How well do first-principles methods describe UNTe (P4/nmm)?

Density. Calculations give 9.6 g/cm³ with DFT (r2SCAN), 9.704 g/cm³ with rVV10, 10.31 g/cm³ with r²SCAN+rVV10 and 9.93 g/cm³ with DFT (PBE). Experiment gives 10.24 g/cm³ (PbFCl type, measured directly, not X-ray density, direct density measurement).

Lattice constant c. Calculations give 8.512 Å with rVV10. Measurements give 7.63 Å (PbFCl type, X-ray diffraction) and 7.495 Å (diffraction).

Lattice constant a. Calculations give 3.907 Å with rVV10. Measurements give 3.929 Å (diffraction), 3.917 Å (diffraction) and 3.958 Å (PbFCl type, X-ray diffraction).

Volume. Calculations give 21.16 Å³/atom with DFT (PBE), 21.66 Å³/atom with rVV10, 20.39 Å³/atom with r²SCAN+rVV10, 21.89 Å³/atom with DFT (r2SCAN) and 20.33 Å³/atom with r²SCAN+D3(BJ). Measurements give 19.16 Å³/atom (diffraction) and 19.60 Å³/atom (diffraction).